DFT-PBEsol run on InSr2KBr6 [No. 146] (remark: without LO-TO splitting) finished: top zone-centre optical mode = 147 cm⁻¹
WC run on BC8 Si, at 6 GPa (remark: without LO-TO splitting) finished: top zone-centre optical mode = 511 cm⁻¹; vs measured: Si (Fd-3m) at ambient pressure: highest zone-centre phonon 520.9 cm⁻¹ (Raman)
DFT-PBEsol run on AlScN2 [No. 129], at 1.5 GPa (remark: doubtful: the gap is so narrow that the bands may be crossed or inverted) finished: calculated energy band gap = 0.11 eV
DFT-r2SCAN run on AlRbCl6 [No. 1] (remark: doubtful) finished: direction-averaged hole mass m_h (harmonic mean) = 4.471 m_0
PBEsol+D3(BJ) run on CdSrH2O2F2 [No. 6] (remark: doubtful: it includes the strain energy of another functional's geometry) finished: E_f = -2.09 eV per atom
DFT-PBEsol run on ZrHfAsP [No. 187] finished: density of electronic states g(E) within roughly 0.2 eV on either side of the Fermi level = 0.247 states/eV per atom, Hill shear modulus = 82.23 GPa, Hill-averaged Young's modulus = 207.0 GPa, single-crystal elastic constant C11 = 211.1 GPa, single-crystal elastic constant C12 = 97.99 GPa, single-crystal elastic constant C13 = 106.4 GPa
DFT-HSE06 run on Au4La [No. 139] finished: volume = 21.8 Å³ per atom
DFT-HSE06 run on KC2N2Br [C2/m] finished: calculated energy band gap = 6.73 eV
rVV10 run on Fe2PbI6 [No. 12] finished: total magnetic moment per atom = 0.89 μ_B/atom
PET-OMat-S (machine-learned potential) run on Ir4CaSrGe4 [No. 65], +1.5% biaxial strain in (001), no Poisson relaxation finished: min. optical phonon freq. at Γ (imag. as negative) = 67.09 cm⁻¹
DFT-HSE06 run on InAl3P2Bi2 [No. 38] finished: E_f = -0.22 eV per atom
DFT-HSE06 run on SrCaTi2F10 [C2] finished: E_f = -3.86 eV per atom
r²SCAN+D3(BJ) run on Sn4HfS6Se4 [No. 156], -1.5% isotropic strain within the (0001) plane finished: relative change in the (0001) interplanar spacing = 1.061 %
HISS run on SnHf2Sb3 [No. 115], +1.5% isotropic strain within the (100) plane finished: calculated energy band gap = 0.00 eV
DFT-PBEsol run on Ge4SeTe3 [No. 65] (remark: without LO-TO splitting) finished: top zone-centre optical mode = 178 cm⁻¹
DFT-r2SCAN run on SnLiRbCl6 [No. 149], +0.8% isotropic strain within the (0001) plane finished: volume = 30.4 Å³ per atom
MACE-MPA-0+D3(BJ) (machine-learned potential) run on Sn3S4Se2 [No. 156] finished: Hill shear modulus = 21.14 GPa, Hill-averaged Young's modulus = 52.82 GPa, single-crystal elastic constant C11 = 118.0 GPa, single-crystal elastic constant C12 = 40.09 GPa, single-crystal elastic constant C13 = 8.27 GPa, single-crystal elastic constant C33 = 34.81 GPa
DFT-PBEsol run on BSi2Bi [No. 122] finished: single-crystal elastic constant C33 = 125.8 GPa, single-crystal elastic constant C44 = 66.47 GPa, Poisson's ratio (Voigt–Reuss–Hill average) = 0.263, speed of sound (longitudinal, polycrystalline) = 5.083 km/s, speed of sound (shear waves, polycrystal) = 2.881 km/s, elastic Debye temperature θ_D = 356.6 K
DFT-PBEsol run on InAl3N3As [Pm], at 8 GPa finished: min. optical phonon freq. at Γ (imag. as negative) = 70.35 cm⁻¹
r²SCAN+rVV10 run on GaCa3O [No. 221], -0.8% isotropic strain within the (001) plane finished: density of electronic states g(E) within roughly 0.2 eV on either side of the Fermi level = 0.654 states/eV per atom
PET-MAD-S 1.6 (machine-learned potential) run on In2AlN3 [P-3m1], +0.8% biaxial strain in the (0001) plane finished: E(ε) − E(0) = 2.149 meV atom⁻¹, average in-plane stress (tensile positive) = 3.810 GPa
PET-OMAD-S (machine-learned potential) run on HfCuTlSe3 [No. 63] finished: Hill shear modulus = 23.62 GPa, Hill-averaged Young's modulus = 60.36 GPa, Poisson's ratio (Voigt–Reuss–Hill average) = 0.278, speed of sound (longitudinal, polycrystalline) = 3.034 km/s, speed of sound (shear waves, polycrystal) = 1.682 km/s, elastic Debye temperature θ_D = 197.2 K
DFT-PBEsol run on ScTiPtGa [P4mm] finished: density of electronic states g(E) within roughly 0.2 eV on either side of the Fermi level = 0.894 states/eV per atom, mean Fermi velocity ⟨v_F⟩ = 2.543 10⁵ m/s, Hill shear modulus = 60.36 GPa, Hill-averaged Young's modulus = 157.0 GPa, single-crystal elastic constant C11 = 183.1 GPa, single-crystal elastic constant C12 = 84.88 GPa
PET-OMat-S (machine-learned potential) run on Au6PdCd [No. 139], at 6 GPa (remark: without LO-TO splitting) finished: top zone-centre optical mode = 165 cm⁻¹